Experiment gives NbO2 (I41/a) a volume of 11.69 Å³/atom (diffraction). α-niobium dioxide in I4$_{1}$/a, tetragonal was studied in r2SCAN+D3, where its volume equals 11.7 Å³/atom.